Calculated properties

crystal & symmetry & case & experiment & method & remark & result \\
\hline
Zn2SSe & P3m1 & - & - & PBE+D3(BJ) & - & calculated E$_{g}$ (direct) 1.316 eV \\
GdOBr & P4/nmm & -2% biaxial strain in the (001) plane & - & PBE+D3(BJ) & - & out-of-plane strain ε$_{⊥}$ for the (001) orientation 4.033 % \\
Ga$_{3}$P$_{2}$As & Imm2 & - & - & DFT-LDA & - & average electron effective mass 0.07 m_e \\
MgZn2O3 & P-3m1 & +4.5% biaxial strain in the (0001) plane & MgZn2O3 (alloy, P63mc): band gap 3.99 eV (film, optical transmission) & HSE06@PBE & - & calculated E$_{g}$ (direct) 3.425 eV \\
AlGa$_{3}$Zn$_{2}$O$_{8}$ & R$\bar{3}$m & +1.5% biaxial strain in the (0001) plane, other dimensions held & - & DFT (PBE) & - & average electron effective mass 0.25 m_e \\
hcp Ag & P6$_{3}$/mmc & - & - & vdW-DF-C09 & - & D(E) averaged from about 0.2 eV below to about 0.2 eV above E$_{F}$ 0.282 states/eV per atom; Fermi-surface average of v$_{F}$ 12.77 10⁵ m/s \\
Zr$_{2}$PbBaO$_{6}$ & Pmm2 & -3% biaxial strain in the (001) plane & - & DFT (PBEsol) & - & ε(0) 39.5 \\
Nb$_{2}$HfN$_{3}$ & I4/mmm & +2% uniaxial strain along [001] & - & DFT (PBEsol) & - & volume per atom 11.0 Å³ per atom \\
AgMo & Cmmm & - & - & PET-OMat-S (machine-learned potential) & without LO-TO splitting & highest phonon wavenumber at q = 0 (without LO–TO splitting) 198 1/cm \\
ScIn2AlO6 & R3 & - & - & DFT (PBEsol) & - & formation enthalpy -2.44 eV per atom \\
high-temperature clinoenstatite (MgSiO$_{3}$) & C2/c & - & MgSiO3 (enstatite, Pbca): band gap 8.8 eV (300 K, normal-incidence specular reflectance) & DFT (PBE) & - & calculated E$_{g}$ (direct) 4.720 eV \\
ordered Sc$_{0.5}$In$_{0.5}$N & R$\bar{3}$m & +1.6% biaxial strain in the (0001) plane & - & PW91 & - & E$_{strained}$ − E$_{unstrained}$ 7.865 meV per atom; mean in-plane stress σ$_{∥}$ (positive = tensile) 6.175 GPa \\
tetragonal Mo$_{2}$B & I4/mcm & - & - & r2SCAN meta-GGA & - & D(E) averaged from about 0.2 eV below to about 0.2 eV above E$_{F}$ 0.655 states/eV per atom \\
cubic ZrN & - & +3% biaxial strain in the (001) plane & - & r2SCAN meta-GGA & - & D(E) averaged from about 0.2 eV below to about 0.2 eV above E$_{F}$ 0.339 states/eV per atom; Fermi-surface average of v$_{F}$ 9.898 10⁵ m/s; E$_{strained}$ − E$_{unstrained}$ 37.84 meV per atom; mean in-plane stress σ$_{∥}$ (positive = tensile) 15.35 GPa \\
Al$_{2}$Ni & Fm$\bar{3}$m & on the lattice of AuAl2 & - & DFT (PBEsol) & - & magnetic moment per atom 0.00 μ_B/atom \\
ScPb2NbO6 & Amm2 & -1% biaxial strain in the (001) plane & - & DFT (PBEsol) & - & hole effective mass (harmonic mean over directions) 0.556 m_e; E$_{strained}$ − E$_{unstrained}$ 2.323 meV per atom; mean in-plane stress σ$_{∥}$ (positive = tensile) -2.606 GPa \\